WMo₂AlN₄ (P3m1, trigonal), neutral H at an interstitial site, 32-atom cell, chemical potentials of the pure elements by PET-OMAD-S (machine-learned potential) → formation energy E_f -0.45 eV
CoNiAuAgSn4 (Cm) by DFT-PBEsol → E_form -0.16 eV/atom
Ti₃TaGa₂C₂ (P3m1, trigonal), (112̄0) surface, 7.6 Å thick film by DFT-HSE06 (remark: doubtful: it includes the strain energy of another functional's geometry) → surface energy γ 2.74 J/m2
Ti₂Mo₆CN₃ (C2, monoclinic), neutral O at an interstitial site, supercell of 36 atoms by DFT-r2SCAN → max. displacement of host atoms 0.126 Å
scandium tantalate (Pmn2₁, orthorhombic) by DFT-HSE06 → E_form -3.26 eV/atom
CoPt₃ (Pmmm, orthorhombic), substitutional Ni impurity at the Co site, 1/8 substitution by DFT-PBEsol → length of lattice vector a 2.709 Å, lattice parameter b 3.803 Å, unit-cell parameter c 5.472 Å, mean dopant-site bond length (CN = 12) 2.698 Å, volumetric strain based on volume per atom -0.038 %
Sr2PbSnO (P4/mmm) by SevenNet-l3i5 (machine-learned potential) → bulk elastic modulus 43 GPa
antiperovskite Sr₃GeO (Pnma, orthorhombic) by DFT-r2SCAN → length of lattice vector a 7.156 Å, lattice parameter b 10.11 Å, unit-cell parameter c 7.131 Å [experimental value: a = 7.15, b = 10.1, c = 7.13 Å (X-ray diffraction, on the paper's own axes)]
calcium hexafluorosilicate (R3̄, rhombohedral) by DFT-r2SCAN → length of lattice vector a 5.220 Å, unit-cell parameter c 13.74 Å [experimental value: a = 5.35, c = 13.583 Å (laboratory powder X-ray diffraction)]
PtAg, (101̄1)-cut slab, ~9 Å thick ({20-21} of the parent hexagonal lattice), outermost Ag replaced by Au by DFT-r2SCAN → theoretical band gap 0.00 eV
SrMnF₆ (R3̄m, rhombohedral) by r2SCAN+rVV10 (remark: doubtful) → average electron effective mass 2.16 m_e
Ru₄Ni (Immm, orthorhombic), (0 0 1) surface, 13.1 Å thick film by DFT-PBEsol → N(E) within ~0.2 eV of EF 1.119 states/eV per atom
Ca2Sn2SeS3 (I4/mmm) by DFT-PBEsol → modulus of rigidity (Hill average) 32.00 GPa, E_VRH 81.46 GPa, ω_max(Γ) of the simulation cell 247.3 1/cm, excess enthalpy over a mechanical mixture of P4/mmm CaSnS₂ and P4/mmm CaSnSe₂ 4.250 meV/atom, Hill-averaged Poisson ratio 0.273, longitudinal sound velocity vl (polycrystalline) 4.891 km/s
RhCu₂In (I4̄m2, tetragonal), neutral Cu vacancy defect (site 2 of 2), 32-atom cell, chemical potentials of the pure elements by DFT-HSE06 (remark: doubtful: it includes the strain energy of another functional's geometry) → formation energy E_f 0.87 eV
iron(II,III) oxide (Amm2, orthorhombic), substitutional Cu impurity at the Fe site (site 1 of 2), 1/18 substitution by DFT-r2SCAN → N(E) within ~0.4 eV of EF 0.265 states/eV per atom, near-EF spin polarization 3.61 %, net spin magnetization integrated over the cell 3.011 μ_B, largest local spin magnetic moment μ_spin 3.911 μ_B
B2 ruthenium aluminide (Pm3̄m, cubic) by DFT-HSE06 → N(E) within ~0.4 eV of EF 0.607 states/eV per atom